DFT results

Ca2YO3 (P-3m1) was studied in hybrid DFT (HSE06), where its B$_0$ equals 130 GPa.

Within PET-OMat-S (machine-learned potential), Cd$_3$Be$_2$S$_5$ (Imm2) (same cell size and shape as Cd$_3$Be$_2$Se$_5$) is found to have a B$_0$ of 30 GPa.

ZrTiPt$_2$Si$_2$ (R3m) was studied in DFT (r2SCAN), where its elastic tensor component C$_{13}$ equals 115.0 GPa, its elastic tensor component C$_{33}$ equals 283.9 GPa, its elastic tensor component C$_{44}$ equals 65.04 GPa, its ν$_{VRH}$ equals 0.315, its longitudinal wave speed c$_L$ in a polycrystal equals 5.456 km s⁻¹ and its aggregate shear-wave velocity V$_S$ equals 2.835 km s⁻¹.

SnSb$_2$Te$_4$ (R$\bar{3}$m) was studied in TM, where its theoretical band gap equals 0.3 eV.

tin(IV) selenide (P6$_3$/mmc) was studied in r2SCAN+D3(BJ), where its V/N equals 25 A^3/atom. As measured, SnSe2 (P-3m1) has a volume of 25.64 Å³/atom (diffraction).

Within GW (G0W0@r2SCAN), In$_3$Al$_2$PSb$_4$ (C2) ((001) in-plane biaxial strain of -1.5%) is found to have a theoretical band gap of 1.4 eV.

K$_2$PdF$_3$I (Amm2) was studied in SevenNet-l3i5 (machine-learned potential), where its lowest zone-centre optic mode frequency (negative when imaginary) equals 24.76 cm-1.

W$_4$Te$_7$S (Pm) ((001) biaxial strain, ε$_∥$ = +1.5%, ε$_⊥$ = 0) was studied in r2SCAN+D3(BJ), where its electronic density of states near the Fermi level (within about 0.4 eV) equals 0.245 states/eV per atom, its strain-induced change in total energy equals 6.774 meV atom⁻¹ and its mean in-plane stress (negative in compression) equals 2.765 GPa.

Within DFT (r2SCAN), HfNb4 (C2/m) is found to have a V/N of 19 A^3/atom.

Within HISS, Rh$_2$Ga$_2$Sn (P$\bar{3}$m1) is found to have a B$_0$ of 163 GPa.

Ti$_2$Cu$_4$Ni$_2$B (I4/mmm) was studied in DFT (PBEsol), where its theoretical band gap equals 0.0 eV.

Within hybrid DFT (HSE06), MnGaNO (Pca2$_1$) (remark: not the ground state) is found to have a strong-absorption onset (α = 10 μm⁻¹) of 4.566 eV, an optical reflectance for 589 nm light of 14.58 %, an optical constant k at λ = 589 nm of 0.169, an optical constant n at 193 nm of 2.534 and an optical constant k at λ = 193 nm of 0.694.

Within DFT (r2SCAN), BaHSeI (P6$_3$mc) is found to have a ρ of 3.985 g/cm³, a mean NN distance of 2.401 Å, a cell parameter a of 5.449 Å, a c lattice constant of 11.15 Å and a mean first-shell distance ⟨R⟩ for the Se site of 1.463 Å.

Within HSE06+D3, 3R-molybdenum diselenide (uniaxial [0001] strain of -2%) is found to have a theoretical smallest direct gap of 2.016 eV and a harmonic mean of the directional hole effective masses of 0.810 m0. Measurements on MoSe2 (phase not stated) find a hole mass of 0.75 m_e (monolayer, spin-resolved, heavier of two spin-split valence bands). Measurements on unstrained MoSe2 (P63/mmc) find a smallest direct gap of 1.47 eV (single crystal, optical absorption).

Cd2Sn2STe3 (P4/mmm) was studied in WC, where its electronic density of states near the Fermi level (within about 0.2 eV) equals 0.206 states/eV per atom.

SrMgO$_2$ (Cmcm) was studied in RS-DDH, where its theoretical smallest direct gap equals 6.330 eV.

InGa4N2As3 (R3m) was studied in DFT (LDA) (remark: doubtful: it includes the strain energy of another functional's geometry), where its E$_f$ equals -0.1 eV/atom.

Within hybrid DFT (HSE06), aluminium selenide (I4$_1$md) is found to have a theoretical smallest direct gap of 3.554 eV, a G$_{VRH}$ of 17.30 GPa, a polycrystalline Young's modulus (Hill) of 42.92 GPa, an elastic tensor component C$_{11}$ of 70.51 GPa, an elastic tensor component C$_{12}$ of 11.80 GPa and an elastic tensor component C$_{13}$ of 10.65 GPa. Measurements on Al2Se3 (wurtzite, P63mc) find a band gap of 3.1 eV (298 K).

W$_5$Mn$_3$ (I4/mmm) (same cell size and shape as Fe$_5$Mn$_3$) was studied in DFT (PBEsol), where its mean NN distance equals 2.384 Å and its mean bond length between the W site and its 8 nearest neighbours equals 2.408 Å.

Within DFT (r2SCAN), Er3GaO (Pm-3m) is found to have an electronic density of states near the Fermi level (within about 0.2 eV) of 1.360 states/eV per atom, a spin polarisation in the vicinity of the Fermi level of -72.58 % and a maximum atom-resolved spin moment of 2.625 μ_B.

Ca2In (Cmcm) (at 1.5 GPa) was studied in PBEsol+D3(BJ), where its theoretical band gap equals 0.0 eV.

In$_6$WO$_{12}$ (R$\bar{3}$) (under uniaxial strain of +3.6% in the [0001] direction, other dimensions fixed) was studied in HSE06@PBE, where its theoretical smallest direct gap equals 3.405 eV.

AlB4NP4 (R3m) was studied in DFT (PBEsol), where its V/N equals 12 A^3/atom.

Within DFT (r2SCAN), chalcopyrite AGS ((110) biaxial strain, ε$_∥$ = +1.6%, ε$_⊥$ = 0) is found to have an electron effective mass m* of 0.17 m0.